Computed values

[r2SCAN meta-GGA] K2O12Te3Ti [No. 166]: ΔH_f = -1.69 eV per atom
[r2SCAN meta-GGA] Y4C [P-3m1]: ΔH_f = -0.17 eV per atom
[r2SCAN+U] alpha′-NaO5V2: ΔH_f = -2.42 eV per atom
[r2SCAN meta-GGA] Ba8O72PbTe7W16 [No. 8]: ΔH_f = -2.28 eV per atom
[r2SCAN meta-GGA] O7Si2Y2 [No. 227]: ΔH_f = -3.35 eV per atom
[r2SCAN+rVV10] Cd2Y13 [No. 2]: ΔH_f = -0.05 eV per atom
[r2SCAN meta-GGA] In3N4Sc [No. 8]: ΔH_f = -0.53 eV per atom
[r2SCANh] Al16Se8Si7Sn [No. 82]: ΔH_f = -0.38 eV per atom
[r2SCAN meta-GGA] Al3MoRu4 [No. 123]: ΔH_f = -0.63 eV per atom
[r2SCAN meta-GGA] CHf4N [No. 74]: ΔH_f = -1.05 eV per atom
[r2SCAN meta-GGA] Sm4RhCu3 [Pmm2]: ΔH_f = -0.38 eV per atom
[r2SCANh] Mg4Ti5SiO16 [Cm]: ΔH_f = -3.17 eV per atom
[r2SCAN meta-GGA] Mg5Pd2 [No. 194]: ΔH_f = -0.47 eV per atom; vs measured: formation enthalpy = -328 kJ/mol (Mg5Pd2 intermetallic, 298 K, solution calorimetry in liquid Al)
[r2SCAN meta-GGA] PaPt3 [No. 194]: ΔH_f = -1.10 eV per atom
[HSE06+D3] Hg2Cd2ZnTe5 [I-4m2]: ΔH_f = -0.36 eV per atom
[r2SCAN meta-GGA] SrCd2 [Imma]: ΔH_f = -0.38 eV per atom
[r2SCAN meta-GGA] LaN3Ta [No. 14]: ΔH_f = -1.37 eV per atom
[r2SCAN+rVV10] Bi2S2Te [No. 160]: ΔH_f = -0.38 eV per atom
[r2SCAN meta-GGA] Ga12La2Pd [No. 125]: ΔH_f = -0.50 eV per atom
[r2SCAN meta-GGA] As3Ba2Cu6 [No. 189]: ΔH_f = -0.49 eV per atom
[r2SCAN meta-GGA] Na2O2Pd [No. 71]: ΔH_f = -1.25 eV per atom
[r2SCAN meta-GGA] O4Sr5 [No. 87]: ΔH_f = -2.55 eV per atom
[r2SCAN+rVV10] SeZn [No. 186]: ΔH_f = -0.83 eV per atom; vs measured: SeZn (F-43m): formation enthalpy = -159.1 kJ/mol, or -0.8245 eV/atom (298 K)
[r2SCAN+rVV10] Ga2AlTe3 [C2/m]: ΔH_f = -0.43 eV per atom